Cs2NaAsCl6 (space group Fm-3m)
functional: hybrid DFT (HSE06)
calculated VBM–CBM gap: 3.94 eV

ZrVSn (space group No. 129)
functional: HISS
calculated VBM–CBM gap: 0.00 eV

TiRuGa (space group No. 189)
functional: hybrid DFT (HSE06)
calculated VBM–CBM gap: 0.00 eV

Ga₂O₃ (space group No. 160), under biaxial strain of -1% in the (0001) plane
functional: hybrid DFT (HSE06)
calculated VBM–CBM gap: 3.90 eV
experimental value: unstrained Ga2O3 (C2/m): band gap = 4.9 eV (direct)

Mg₂LaTaO₆ (space group No. 14)
functional: hybrid DFT (HSE06)
calculated VBM–CBM gap: 5.64 eV

CsIO₃ (space group No. 160), with the lattice vectors of RbIO₃
functional: hybrid DFT (HSE06)
calculated VBM–CBM gap: 4.09 eV
experimental value: unstrained CsIO3 (R3m): band gap = 4.2 eV (powder)

B₃N₂P (space group No. 21), at a pressure of 6 GPa
functional: LC-ωPBE
calculated VBM–CBM gap: 7.47 eV

In₃GaSbPAs₂ (space group No. 8)
functional: DFT (r2SCAN)
calculated VBM–CBM gap: 0.00 eV

Cd2Be2S3Se (space group Amm2)
functional: DD-PBE0
calculated VBM–CBM gap: 2.76 eV

MgCd₂S₂Se (space group No. 44), at a pressure of 3 GPa
functional: DFT (LDA)
calculated VBM–CBM gap: 1.46 eV

MoN₂ (space group No. 187), at a pressure of 2.5 GPa
functional: DFT (r2SCAN)
calculated VBM–CBM gap: 1.07 eV

CdZnSeTe (space group No. 9)
functional: hybrid DFT (HSE06)
calculated VBM–CBM gap: 1.69 eV

ZrO₂ (space group No. 29), (010) plane strained biaxially by +1%, remaining dimensions unchanged
functional: hybrid DFT (HSE06)
calculated VBM–CBM gap: 5.47 eV
experimental value: unstrained ZrO2 (phase not stated): band gap = 5.8 eV

CaWS₄ (space group No. 88)
functional: DD-RSH-CAM
calculated VBM–CBM gap: 1.99 eV

Rb₂PdHg₂Cl₈ (space group No. 12), under +0.75% shear between [010] and [001]
functional: DFT (r2SCAN)
calculated VBM–CBM gap: 2.02 eV

SrCaCdAsSb (space group No. 36)
functional: DFT-PBEsol
calculated VBM–CBM gap: 0.56 eV

LaPdZn₂Al (space group No. 44)
functional: HSE12s
calculated VBM–CBM gap: 0.00 eV

AsPO₂F₆ (space group No. 2)
functional: PBE0-1/3
calculated VBM–CBM gap: 8.93 eV

HfSn₃S₃Se₅ (space group No. 156), +1% axial strain in the [11-20] direction
functional: r2SCAN+D3(BJ)
calculated VBM–CBM gap: 0.77 eV

In₃NAsSb (space group No. 156), +1% strain along the [1-100] axis, no transverse cell relaxation
functional: HSE12
calculated VBM–CBM gap: 0.00 eV

Pb₄CdSTe₄ (space group No. 166)
functional: TM
calculated VBM–CBM gap: 0.56 eV

HgAl2Se2Te2 (space group C2)
functional: evGW0@r2SCAN
calculated VBM–CBM gap: 2.33 eV

Ba₂Mg₂SeS₃ (space group No. 25), +1% axial strain in the [001] direction
functional: DD-r2SCANH
calculated VBM–CBM gap: 3.75 eV

CdHgZn₂S₄ (space group No. 160)
functional: B1WC
calculated VBM–CBM gap: 1.58 eV

ThOI₂ (space group No. 8)
functional: SCAN
calculated VBM–CBM gap: 1.85 eV

KCdCl₂Br (space group No. 123)
functional: DD-PBE0
calculated VBM–CBM gap: 3.98 eV

YSc₂InN₄ (space group No. 65), under biaxial strain of +1% in the (001) plane
functional: sX-LDA
calculated VBM–CBM gap: 1.52 eV

BiSc₃Se₆ (space group No. 6)
functional: HSE06+D3(BJ)
calculated VBM–CBM gap: 1.75 eV

YFe₂Ga₂C (space group No. 123)
functional: HISS
calculated VBM–CBM gap: 0.00 eV

LiThNS (space group No. 166)
functional: optPBE-vdW
calculated VBM–CBM gap: 1.84 eV

YRhIn₂ (space group No. 63), under biaxial strain of +0.8% in the (100) plane
functional: DFT-PBEsol
calculated VBM–CBM gap: 0.00 eV

MgZn₅O₆ (space group No. 164), at a pressure of 6 GPa
functional: r2SCAN+D3(BJ)-ATM
calculated VBM–CBM gap: 2.16 eV